Computed values

Q: What does HSE give for NbRh (space group Pm-3m)?
A: The DOS within ~0.2 eV of EF is 1.311 states/eV per atom and the avg. Fermi velocity vF is 5.021 10⁵ m/s.

Q: What does GGA-PBEsol give for monoclinic TiMg2O4 (space group #12) (lattice fixed to that of Mg2HfO4) (remark: without LO-TO splitting)?
A: The ω_max(Γ) is 637 cm⁻¹.
In the lab, unstrained TiMg2O4 (alloy, Fd-3m) shows a highest zone-centre phonon of 728 cm⁻¹ (Raman spectroscopy).

Q: What does r2SCAN+SOC give for trigonal WRe2V3P6 (space group #162)?
A: The DOS within ~0.4 eV of EF is 0.453 states/eV per atom and the E_mix (ref. VWP2 and VReP2, both P-3m1) is -9.045 meV/atom.

Q: What does GGA-PBEsol give for In5N4As (space group Imm2)?
A: The transverse sound velocity vt of the polycrystalline aggregate is 2.504 km s⁻¹ and the θD^el is 322.5 K.